We ran PBEsol+DMFT on Cr_V (next to 3 S and 3 Se) in ordered VPtS1.5Se2.5 (#1) (1 in every 4 substituted) and found that its largest lasting magnetic moment of any d shell in the paramagnetic regime is 3.071 μ_B and its largest unscreened (instantaneous) d-shell local moment is 3.308 μ_B.

We ran GAM on Sc6NiGa2 (P-62m) and found that its electronic density of states near the Fermi level (within about 0.4 eV) is 1.356 states/eV per atom and its highest spin magnetic moment among all atomic sites is 0.000 μ_B.

When B_N in ordered Sc1.5Al0.5N (#194) (1 in every 16 substituted) is calculated with r2SCAN+rVV10, the electronic density of states near the Fermi level (within about 0.4 eV) is 0.351 states/eV per atom.

When Cs2InBr3Cl2 (#8) is calculated with SG4, the S-wave velocity of the polycrystalline material is 0.842 km/s and the θD from the mean sound velocity is 82.02 K.

We ran PET-MAD-S 1.6 (machine-learned potential) on Pb_Si (next to 4 Si and 4 Zr) in ZrSi2 (zirconium disilicide) (#15) (1 in every 20 substituted) and found that its ΔE_sub is 1.4 eV.

When a sheet of Sn4GeS5Se5 is calculated with r2SCAN, the cell parameter a is 3.712 Å, the unit-cell parameter b is 16.16 Å and the vertical distance between the top and bottom atoms is 3.146 Å.

When Pb_In (12-fold site) in ScPdIn2 (#12) (1 in every 16 substituted) is calculated with r2SCAN+rVV10, the ΔE_sub is 0.3 eV.

We ran r2SCAN on a (110)-oriented Sc3Ru2Ir surface (#123) (9.0-Å-thick slab) and found that its WF is 4.1 eV.

When Mn substituting for Fe in FePd5Au2 (I4/mmm) (1 in 4) is calculated with HISS, the electronic density of states near the Fermi level (within about 0.4 eV) is 0.382 states/eV per atom, the spin polarisation near the Fermi level is 18.96 % and the highest spin magnetic moment among all atomic sites is 4.660 μ_B.

We ran PBEsol on Y4FeGe8 (#25) and found that its electronic density of states near the Fermi level (within about 0.4 eV) is 0.559 states/eV per atom, its spin polarisation near the Fermi level is -9.46 % and its highest spin magnetic moment among all atomic sites is 0.710 μ_B.

When the (100) surface of Sr2Cu2CoO2S2 (I4/mmm) (3.8 Å film) is calculated with PBEsol, the average nearest-neighbor distance is 2.166 Å, the film thickness t from the outermost nuclear positions is 8.292 Å and the minimum interatomic distance is 1.898 Å.

We ran PBEsol on a (100)-oriented FePtCu surface (#44) (6.7-Å-thick slab) and found that its net spin moment is 1.1 μ_B/atom.

We ran r2SCAN on Cl_O (site 1 of 8) in ordered TiTa0.5Nb0.5O4 (#8) (1 in every 32 substituted) and found that its cell parameter a is 12.28 Å, its unit-cell parameter b is 3.910 Å, its unit-cell parameter c is 6.603 Å and its relative variation of the volume per atom is -0.250 %.

When GaAl2As3 (Pmn21) is calculated with HSE06, the theoretical band-gap energy is 2.0 eV.

We ran LDA+SOC on CsRbMgCrH6 (P3m1) (remark: doubtful: it includes the strain energy of another functional's geometry) and found that its mixing energy relative to Cs2MgCrH6 and Rb2MgCrH6 in the P-3m1 structure is 1.985 meV/atom.

When Ti2Co3NiAl10 (Amm2) is calculated with LDA (remark: doubtful: it includes the strain energy of another functional's geometry), the mixing energy relative to TiNi2Al5 and TiCo2Al5 in the I4/mmm structure is -1.564 meV/atom.

We ran HSE06 on P_As (9-fold site) in CaRh6As4 (#187) (1 in every 12 substituted) and found that its electronic density of states near the Fermi level (within about 0.4 eV) is 0.343 states/eV per atom.

When wurtzite zinc(II) oxide is calculated with DD-RSH-CAM, the theoretical largest gap near EF is 3.947 eV and the theoretical gap between the highest occupied and lowest unoccupied levels is 3.947 eV. When ZnO (P63mc) is measured, the band gap is 3.3 eV (298 K).

When P_N (site 2 of 2) in γ-Nb4N3 (1 in every 15 substituted) is calculated with SOGGA, the electronic density of states near the Fermi level (within about 0.4 eV) is 0.440 states/eV per atom.

We ran HSE12 on a free-standing 2D crystal of ZrSe2 (zirconium diselenide) (#186) (layer count 1) and found that its theoretical band-gap energy is 1.5 eV. In experiments on ZrSe2 (P-3m1), the band gap is 1.1 eV (film, doped, 1 layer, 300 K, ARPES).

When a (10-10)-oriented Sr3PdSn3Bi2 surface (#189) (7.1-Å-thick slab) is calculated with HSE06, the electronic density of states near the Fermi level (within about 0.2 eV) is 0.208 states/eV per atom.

When V_N× in Li4ZnN2 (#166) (28-atom cell, μi = μi(pure element)) is calculated with SevenNet-l3i5 (machine-learned potential), the formation energy E_f is 1.7 eV.

We ran HLE17 on H_i× in Ca2NbPt3Ge4 (#115) (30-site supercell) and found that its electronic density of states near the Fermi level (within about 0.4 eV) is 0.488 states/eV per atom.

When Te_Cu in 3R beta-CuCNS (1 in every 8 substituted) is calculated with PBEsol0 (remark: doubtful: differences from other cells or methods may come from unequal k-meshes, smearings or other settings), the highest spin magnetic moment among all atomic sites is 0.239 μ_B.

When V_Al× in Ba2Mg3Al (#166) (24-site supercell) is calculated with LDA, the electronic density of states near the Fermi level (within about 0.4 eV) is 0.835 states/eV per atom.

When a (101)-oriented BeCu2I4 surface (#121) (21.0-Å-thick slab) is calculated with r2SCAN, the E_surf is 0.1 J/m2.

We ran PBEsol on Ta2NbW2Mo2 (#38) and found that its isotropic aggregate VP is 5.134 km/s, its S-wave velocity of the polycrystalline material is 2.612 km/s and its θD from the mean sound velocity is 343.7 K.

We ran HSE06 on the (100) surface of BaCoO3 (Cmcm) (8.5 Å film) (remark: doubtful: it includes the strain energy of another functional's geometry) and found that its E_surf is 0.6 J/m2.

When Ga_Sn (next to 3 Mg and 6 Yb) in YbMgSn (#157) (1 in every 9 substituted) is calculated with r2SCAN (remark: doubtful), the ΔE_sub is 0.5 eV.

When ordered Hf0.5Ti0.5MoN (#74) is calculated with MACE-MPA-0 (machine-learned potential), the bulk elastic modulus is 250 GPa.

We ran r2SCAN on V_Ni× (next to 2 Fe, 6 Ni and 4 Pt) in FePt4Ni3 (#99) (32-site supercell) and found that its electronic density of states near the Fermi level (within about 0.4 eV) is 0.890 states/eV per atom, its spin polarisation near the Fermi level is -51.68 %, its cell spin magnetic moment is 27.67 μ_B and its highest spin magnetic moment among all atomic sites is 3.447 μ_B.

We ran r2SCAN on a (10-11)-oriented Pt2Te surface (#194) (12.6-Å-thick slab) and found that its average nearest-neighbor distance is 2.629 Å, its film thickness t from the outermost nuclear positions is 11.18 Å and its minimum interatomic distance is 2.534 Å.